Within DFT-r2SCAN, Ge_Al in MoRu3Al2 (space group P4/mmm, tetragonal) (1 in 8) is found to have a density of states within about 0.4 eV of the Fermi energy of 0.541 states/eV per atom.

Within DFT-r2SCAN, Na_Ge in hafnium germanate (HfGeO4) (space group C2/c, monoclinic) (1 in 4) is found to have a total spin moment ms of the cell of 3 μ_B and a highest spin moment of any atom of 0.535 μ_B.

Within BLYP, Bi_Te in RuSeTe (space group P21/c, monoclinic) (1 in 8) (remark: doubtful: it includes the strain energy of another functional's geometry) is found to have a substitutional energy of 0.70 eV.

Within DFT-HSE06, O_i (q = 0) in Cr2TiO4 (space group Fddd, orthorhombic) (28-atom cell) is found to have a maximum host-atom displacement of 0.321 Å.

the (001) Mn2Ge surface (space group I4/mmm, tetragonal) (6.1 Å film) was studied in PET-OMat-S (machine-learned potential), where its specific surface energy equals 0.82 J/m².

Within MS0, Ni_Cu in Hf4CuGaC2 (space group P-6m2, hexagonal) (1 in 4) (remark: doubtful: it includes the strain energy of another functional's geometry) is found to have a substitutional energy of -0.31 eV.

Within PET-OMat-S (machine-learned potential), the (10-10) surface of FeCoSi (space group P-62m) (20.3 Å film) is found to have a specific surface energy of 2.39 J/m².

Within DFT-PBEsol, V_Al (q = 0) (13-fold site) in Ir3Al4 (space group R-3m, rhombohedral) (28-atom cell, Al-rich) is found to have a ΔEf of 3.58 eV.

Within DFT-HSE06, V_Cu (q = 0) in Rh3CuAl2 (space group P4/mmm, tetragonal) (24-atom cell, from the pure elements) (remark: doubtful: it includes the strain energy of another functional's geometry) is found to have a ΔEf of 1.81 eV.

Hf3SnO8 (space group P-43m) was studied in DFT-PBEsol, where its bulk modulus B0 equals 238 GPa.

MgInBr3 (space group Pnma, orthorhombic) was studied in DFT-r2SCAN, where its average volume per atom equals 29.5 Å^3/atom. Measurements on it find a volume of 28.69 Å³/atom (diffraction).

Within HSE12s, the (110) surface of CaTiF6 (space group Fm-3m) (11.6 Å film) (remark: doubtful: it includes the strain energy of another functional's geometry) is found to have a specific surface energy of 0.56 J/m².

Mg2SeIBr (space group C2/m, monoclinic) was studied in r2SCAN+D3(BJ), where its average volume per atom equals 26.2 Å^3/atom.

Hf3PAs (space group Cmcm, orthorhombic) was studied in DFT (LDA) (remark: doubtful: it includes the strain energy of another functional's geometry), where its E_f equals -0.87 eV/atom.

A neutral He interstitial in LaCu2O4 (space group I41/a) (28-atom cell) was studied in DFT-PBEsol, where its density of states within about 0.4 eV of the Fermi energy equals 0.374 states/eV per atom, its spin polarization near the Fermi level equals 9.57 %, its total spin moment ms of the cell equals 3.338 μ_B and its highest spin moment of any atom equals 0.316 μ_B.

Ba4GaFeSe2 (space group Pm, monoclinic) was studied in DFT-HSE06, where its calculated band gap equals 0.00 eV.

Within DFT-r2SCAN, Co_Cu in YCu4Ga8 (space group C2/m, monoclinic) (1 in 8) is found to have a density of states within about 0.4 eV of the Fermi energy of 0.282 states/eV per atom.

The (110) surface of Sc4RhGa3 (space group P4/mmm) (9.3 Å film) was studied in HSEsol, where its density of states within about 0.2 eV of the Fermi energy equals 0.547 states/eV per atom.

Within DFT-r2SCAN, VNi7 (space group Amm2, orthorhombic) is found to have an average volume per atom of 10.6 Å^3/atom.

Within DFT-r2SCAN, the (110) RbScO2 surface (space group I-42d, tetragonal) (4.2 Å film) is found to have an IP of 4.38 eV.

A two-dimensional crystal of InGeS3 was studied in HISS, where its electron affinity equals 4.21 eV.

Within r2SCAN+rVV10, the (100) ZrTiGeSi3 surface (space group C2, monoclinic) (8.7 Å film) is found to have a density of states within about 0.2 eV of the Fermi energy of 0.449 states/eV per atom.

Within SCAN+rVV10, Zn_In in PdAu5In2 (space group Pbam, orthorhombic) (25% Zn) is found to have a density of states within about 0.4 eV of the Fermi energy of 0.338 states/eV per atom.

TaVO5 (space group Pnma, orthorhombic) was studied in DFT-HSE06 (remark: doubtful: it includes the strain energy of another functional's geometry), where its E_f equals -2.76 eV/atom.